Bi2Ge2Se5 in P-3m1 was studied in r2SCAN+rVV10, where its volume per atom equals 25.9 Å³ per atom. monoclinic Ba2I6Mn in P2_1/c, monoclinic was studied in r2SCAN+U+rVV10, where its volume per atom equals 39.9 Å³ per atom. Within HSE06, monoclinic strontium triarsenide in C2/m, monoclinic is found to have a volume per atom of 25.7 Å³ per atom. Within r2SCAN+rVV10, AgAsS2 in R-3 is found to have a volume per atom of 21.2 Å³ per atom. Experimentally, it has a volume of 21.44 Å³/atom (diffraction). Within r2SCAN, rhombohedral Mn4S8Tl in R-3m, rhombohedral is found to have a volume per atom of 23.7 Å³ per atom. triclinic Al8As8Ga7LuP8 in P1, triclinic was studied in r2SCANh, where its volume per atom equals 22.0 Å³ per atom. monoclinic Ba8Br15 in Pm, monoclinic was studied in r2SCAN+rVV10, where its volume per atom equals 34.3 Å³ per atom. Within r2SCAN, monoclinic Mo2Se3Tc in P2_1/m, monoclinic is found to have a volume per atom of 24.3 Å³ per atom. hexagonal BiIn2 in P6_3/mmc, hexagonal was studied in r2SCAN+rVV10, where its volume per atom equals 28.3 Å³ per atom. monoclinic Li3PaS4 in P2/c, monoclinic was studied in r2SCAN, where its volume per atom equals 19.4 Å³ per atom. Within rev-vdW-DF2, monoclinic PdS6Ta2 in C2/m, monoclinic is found to have a volume per atom of 19.4 Å³ per atom. In the lab, it shows a volume of 19.25 Å³/atom (diffraction). Within r2SCAN, orthorhombic Nb5Si4 in Pnma, orthorhombic is found to have a volume per atom of 15.8 Å³ per atom. Within r2SCAN, rhombohedral GaNa2Pt3 in R-3m, rhombohedral is found to have a volume per atom of 17.4 Å³ per atom. orthorhombic In2LaRh in Cmcm, orthorhombic was studied in r2SCAN, where its volume per atom equals 23.2 Å³ per atom. When it is measured, the volume is 22.85 Å³/atom (diffraction). Within r2SCAN+rVV10, Nb5Te in Cmmm is found to have a volume per atom of 18.3 Å³ per atom. monoclinic CuHf2Pt in P2_1/m, monoclinic was studied in r2SCAN, where its volume per atom equals 17.8 Å³ per atom. Within r2SCAN, CaGeMgO4 olivine is found to have a volume per atom of 12.8 Å³ per atom. orthorhombic Er3S4 in Cmmm, orthorhombic was studied in r2SCAN, where its volume per atom equals 23.0 Å³ per atom. monoclinic La2NpO6 in C2/m, monoclinic was studied in HSE06, where its volume per atom equals 14.2 Å³ per atom. Within r2SCAN, tetragonal Al8CoHf2 in P4/mmm, tetragonal is found to have a volume per atom of 16.1 Å³ per atom. Within PBEsol, YTa3N6 in P21/m is found to have a volume per atom of 11.2 Å³ per atom. Within r2SCAN, orthorhombic BLi2NaO3 in Pmmn, orthorhombic is found to have a volume per atom of 10.0 Å³ per atom. Experiment gives BLi2NaO3 (P21/c) a volume of 9.78 Å³/atom (diffraction). monoclinic monobasic lead sulfate in C2/m, monoclinic was studied in r2SCAN, where its volume per atom equals 15.7 Å³ per atom. Experiment gives it a volume of 15.61 Å³/atom (diffraction). Sc4O5 in I4/m was studied in r2SCAN, where its volume per atom equals 11.6 Å³ per atom.